Simulation summary

r2SCAN gives MgCr$_2$Pd$_9$ (space group I4/mmm) (remark: not the ground state) a ΔH$_f$ of -0.2 eV per atom.
PBEsol gives Ta$_2$MoCo$_8$Ni (space group P3m1) a magnetic moment of 0.3 μB per atom.
r2SCAN predicts that MgZnLa$_2$In$_2$ (space group Immm) has a N(E) within ~0.2 eV of E$_F$ of 0.868 states/eV per atom, a G$_{Hill}$ of 27.76 GPa, an aggregate Young's modulus Y (VRH) of 69.79 GPa, a Poisson's ratio (Hill) of 0.257, a speed of sound (longitudinal, polycrystalline) of 3.769 km/s and a S-wave velocity of the polycrystalline material of 2.156 km/s.
r2SCAN gives Pt$_2$Ni$_2$AgRu$_3$ (space group I4mm) a calculated density of 13.99 g/cm3, an average nearest-neighbor distance ⟨d$_{NN}$⟩ of 2.617 angstrom, a lattice constant a of 3.835 angstrom, a c of 14.82 angstrom and a mean distance between the silver site and the 12 closest atoms of 2.680 angstrom.
PET-OMat-S (machine-learned potential) predicts that Fe5Sn2Si (space group Cmmm) (remark: not the ground state) has a mean atomic volume of 13 Å3/atom.
MACE-MPA-0 (machine-learned potential) gives WRhNi$_2$ (space group I4/mmm) (biaxial ε$_∥$ = -0.5%, (100) plane) a mean atomic volume of 13 Å3/atom.
MACE-MPA-0 (machine-learned potential) gives CsYCdCl6 (space group P312) a C$_{44}$ of 3.85 GPa, a Poisson's ratio (Hill) of 0.282, a speed of sound (longitudinal, polycrystalline) of 2.427 km/s, a S-wave velocity of the polycrystalline material of 1.338 km/s and a Θ$_D$ (elastic) of 132.7 K.
r2SCAN gives Zr$_4$RhPdP$_2$ (space group Pm) (remark: doubtful: it includes the strain energy of another functional's geometry) a ΔH$_f$ of -1.1 eV per atom.
HISS predicts that Mn$_2$NiSn (space group P4/mmm) (remark: doubtful: it relaxed to a cell whose proportions differ from the given one's by over 8%) has a magnetic moment of 2.4 μB per atom. As measured, Mn2NiSn (alloy, Fm-3m) has a saturation moment per atom of 0.7 μB (3 K, SQUID M(H) extrapolated from 7 T to zero field).
HSE06 gives Ta2CoAl3 (space group P63/mmc) a N(E) within ~0.4 eV of E$_F$ of 0.445 states/eV per atom.
HSE06 predicts that B$_7$NAs$_6$ (space group I$\bar{4}$m2) has a calculated minimum direct band gap of 1.023 eV.
evGW@r2SCAN predicts that Cd$_3$ZnS$_4$ (space group P$\bar{4}$3m) has a calculated minimum direct band gap of 2.669 eV.